| Formula | Symmetry | System | Functional | Remark | Result | measured |
|---|---|---|---|---|---|---|
| AcCo2Si2 (actinium cobalt silicide) | #14 | - | r2SCAN | - | bulk modulus 123 GPa | - |
| Fe-Co-Ga compound Fe7Co4Ga | #2 | (20-1) surface plane | r2SCAN | - | surface energy 2.42 J/m2 | - |
| BHg23LiMg7S32 | #1 | - | HSEsol | - | formation energy -0.57 eV/atom | - |
| W | Pm-3n | - | r2SCAN | - | density 18.92 g/cm³; cohesive energy 7.86 eV/atom; states at Fermi level 0.302 per eV per atom | density 19.1 g/cm³ (β (A15, Cr3Si type), pycnometric); W (Im-3m): cohesive energy 8.8 eV per atom (heat of atomization) |
| MgO4SiSr | #62 | - | HSE06 | - | calculated band gap 6.03 eV | - |
| Ca2Bi2Mg2O9 | P-3c1 | - | r2SCAN | - | formation energy -2.12 eV/atom | - |
| Ag7MnGaSn3Te4Se8 | P1 | - | r2SCAN+rVV10 | - | volume 28.4 Å³/atom | - |
| Ba-Cu-Ga compound BaCuGa | #198 | - | r2SCAN | - | bulk modulus 46 GPa | - |
| SrMg2Se3 (strontium magnesium selenide) | #164 | - | DD-RSH-CAM with spin-orbit coupling | - | calculated excess of the least direct gap over the band gap by DD-RSH-CAM 0.13 eV | - |
| ArXe35 | P-6m2 | - | HSE06 | - | calculated band gap 7.38 eV | - |
| osmium(III) chloride | #193 | - | r2SCAN+D3 | the magnetic order is undecided | largest atomic moment 0.11 μB; magnetisation 0.03 T; size of the spin polarisation at Fermi level 37 %; lead of parallel spins over the best other order 2 meV per magnetic atom | - |
| SiC | Pmn21 | - | r2SCAN | - | volume 10.5 Å³/atom | SiC (27-layer polytype, R3m): volume 10.34 Å³/atom (diffraction) |